Calculated properties

1. rhombohedral ordered Sn0.25Ge0.375Si0.375 (R3m): LDA atomic volume 23.5 A^3/atom
2. Pb3C2Ge (Cm): r²SCAN atomic volume 22.6 A^3/atom
3. KAlSiO4 (I-4): LDA atomic volume 14.8 A^3/atom [experiment: KAlSiO4 (P63): volume 14.35 Å³/atom (diffraction)]
4. orthorhombic intermetallic Mn4TlAl (Cmmm): r²SCAN atomic volume 12.9 A^3/atom
5. gamma-InSe (R3m), -2% uniaxial strain along [1-100]: rVV10 atomic volume 30.4 A^3/atom
6. cubic intermetallic ZrFeRhGa (F-43m), at 3 GPa: r²SCAN atomic volume 14.3 A^3/atom
7. Ag5Pt (Cmmm): SevenNet-0 (machine-learned potential) atomic volume 17.5 A^3/atom
8. tetragonal intermetallic Ir2CuZn (P4mm), -0.75% uniaxial strain along [100]: MACE-MPA-0 (machine-learned potential) atomic volume 13.7 A^3/atom